Compound & Symmetry & System & Theory & Remark & Result & experimental value \\
\hline
hexagonal BAs & #194 & ε$_{biax}$ = +3% in the (0001) plane, all other strains zero & LDA & without LO-TO splitting & highest optical phonon frequency at Γ 753 cm^-1 & unstrained BAs (zinc blende, F-43m): highest zone-centre phonon 698 cm⁻¹ (single crystal, 294 K, Raman spectroscopy) \\
FeSi-type RuSi & P213 & - & PET-MAD-S 1.6 (machine-learned potential) & - & G$_{H}$ 69.88 GPa; Hill-averaged Young's modulus 183.3 GPa; elastic stiffness constant C$_{11}$ 219.6 GPa; elastic stiffness constant C$_{12}$ 133.5 GPa; elastic stiffness constant C$_{44}$ 96.67 GPa; Poisson's ratio (Voigt–Reuss–Hill average) 0.312 & - \\
CuAu-ordered CuInS2 & P-4m2 & -2% uniaxial strain along [100] & PET-OMAD-S (machine-learned potential) & - & E(ε) − E(0) 1.924 meV per atom; σ$_{uniaxial}$ (tensile > 0) -1.458 GPa & - \\
monoclinic ZrWSi$_{4}$ & #3 & - & r²SCAN & doubtful: a label or description may not fit the structure that was computed & average distance from the W site to the atoms in its nearest-neighbour shell 2.824 Å & - \\
rhombohedral Co$_{3}$Ge$_{2}$Se$_{2}$ & #166 & under uniaxial strain of +2.4% in the [0001] direction & PBEsol & - & density of states N(E) averaged over approximately E$_{F}$ ± 0.2 eV 0.675 states/eV per atom; E(ε) − E(0) 4.040 meV per atom; σ$_{uniaxial}$ (tensile > 0) 3.582 GPa & - \\
Bi$_{2}$Se$_{2}$Te & - & sheet & PET-OMAD-S (machine-learned potential) & - & average in-plane Young's modulus Y$_{2D}$ 38.47 N/m & - \\
cubic Sr$_{2}$FeTeO$_{6}$ & #225 & - & PET-OMat-S (machine-learned potential) & - & wavenumber of the lowest-lying optical phonon at the Brillouin zone centre (negative if imaginary) -140.7 cm^-1 & - \\
trigonal InAl$_{4}$BN$_{6}$ & #156 & - & PET-OMat-S (machine-learned potential) & - & elastic stiffness constant C$_{11}$ -42.82 GPa; elastic stiffness constant C$_{12}$ 477.2 GPa; elastic stiffness constant C$_{13}$ 95.75 GPa; elastic stiffness constant C$_{33}$ 404.3 GPa; elastic stiffness constant C$_{44}$ 64.33 GPa & - \\
tetragonal Fe$_{5}$Co$_{2}$Ni$_{3}$ & #123 & - & r²SCAN & - & D(E$_{F}$) 0.818 states/eV per atom; degree of spin polarisation around E$_{F}$ -65.16 %; largest atomic spin magnetic moment 2.993 μB & - \\
orthorhombic ZrNbMn & #74 & - & SevenNet-0 (machine-learned potential) & doubtful: it relaxed to a cell whose proportions differ from the given one's by over 8%; without LO-TO splitting & highest optical phonon frequency at Γ 199 cm^-1 & - \\
orthorhombic BaSnZr$_{2}$O$_{6}$ & #25 & (001) plane strained biaxially by +0.5% & r²SCAN & - & cell parameter a 4.192 Å; lattice constant b 8.398 Å; lattice parameter c 4.217 Å; density 5.979 g/cc; mean nearest-neighbour distance 2.160 Å; distance from oxygen to the closest atom in its first coordination shell 1.990 Å & - \\
Ti3Se4Te2 & P-3m1 & - & rev-vdW-DF2 & - & mean atomic volume 23.1 Å³/atom & - \\
SnSb7 & R3m & - & PBE & - & mean atomic volume 31.6 Å³/atom & - \\
hexagonal TlCN$_{2}$ & #194 & - & PET-OMAD-S (machine-learned potential) & without LO-TO splitting & highest optical phonon frequency at Γ 1928 cm^-1 & - \\
trigonal GeSc$_{4}$Te$_{7}$ & #164 & - & LDA & - & electron effective mass m* 0.60 mₑ & - \\
rhombohedral Bi$_{2}$O$_{3}$ & #167 & - & PBE & - & ΔH$_{f}$ -1.19 eV atom⁻¹ & Bi2O3 (monoclinic, P21/c): formation enthalpy -574 kJ/mol (298 K) \\